Simulation summary

RbHf₆(CN₂)₂F₂₁ (C2/m) by r²SCANh -> static k value 8
MgIn2GeN4 (Pc) by r²SCANh -> static k value 10
MnSi4P5 (P1) by r2SCAN -> static k value 24
ZnAsP (Pna2₁) by r²SCANh -> static k value 10
GaSi₄As (P2₁2₁2₁) by r²SCANh -> static k value 11
ordered Hf₀.₅Ti₀.₅O₂ (P1̄) by r²SCANh -> static k value 24 [experiment: Hf0.5Ti0.5O2 (phase not stated): static permittivity 34.6 (ceramic, furnace-cooled (low) form)]
ordered Ge₀.₇₅Si₀.₂₅S₂ (Cc) by r²SCAN+rVV10 -> static k value 6
Te₂SeO₇ (Pmn2₁) by r²SCAN+D4 -> static k value 14
RbGdHf₂O₆ (Cmc2₁) by r²SCAN, with HSE06's ε∞ -> static k value 21
CsBeB₃O₆ (Pna2₁) by r2SCAN -> static k value 5
Ba4NiO5 (P4/nmm) by r²SCAN, with HSE06's ε∞ -> static k value 37
IrSiTe (P2₁/c) by HSEsol -> static k value 20
CsHgScSeS2 (Cmcm) by HSEsol -> static k value 18
Cd₂SiO₄ (R3̄) by r²SCAN0 -> static k value 8
MgZn₂BeO₄ (I4̄2m) by r2SCAN -> static k value 8
YAH (YAlO₃) by r2SCAN -> static k value 15 [experiment: YAlO3 (Pnma): static permittivity 16 (298 K)]
BaPbTi₂O₆ (R3m) by r²SCANh -> static k value 135
Ca₂GaAlO₅ (Ima2) by r2SCAN -> static k value 12
BiCdSiS4 (P4/nnc) by r2SCAN -> static k value 15
Nd₂CuSbSe₅ (Pnma) by r²SCAN+rVV10 -> static k value 39
CdTa₂O₆ (R3) by r²SCANh -> static k value 100
Li₂Ti₃Pd₂AuIn₃ (P3m1) by HSEsol -> static k value 30
BaGa₂O₄ (Pna2₁) by r²SCANh -> static k value 11
BaZnSnS₄ (Ama2) by r²SCAN+rVV10 -> static k value 9
ZnMoO4 (P2/c) by r²SCANh -> static k value 19 [experiment: ZnMoO4 (P-1): static permittivity 8.67 (ceramic, microwave frequency)]
Zr₃GeO₈ (I4̄2m) by r2SCAN -> static k value 23
CrNbO₄ (C2/m) by PBEsol+U -> static k value 14 [experiment: CrNbO4 (P42/mnm): static permittivity 22 (ceramic, at 4 GHz)]
La₁₇Sc₁₅O₄₈ (P1̄) by r2SCAN -> static k value 33
NiNbSbO₆ (P4̄2₁m) by r²SCAN+U, with HSE06's ε∞ -> static k value 72
La2CdZnTi2O9 (P21/c) by HSE06 -> static k value 52
Ag₂TaNbO₆ (R3) by HSE06 -> static k value 69 [experiment: AgTa0.5Nb0.5O3 (alloy, Pbcm): static permittivity 410 (295 K, microwave dielectric measurement)]
BAsO₃ (Pna2₁) by r2SCAN -> static k value 4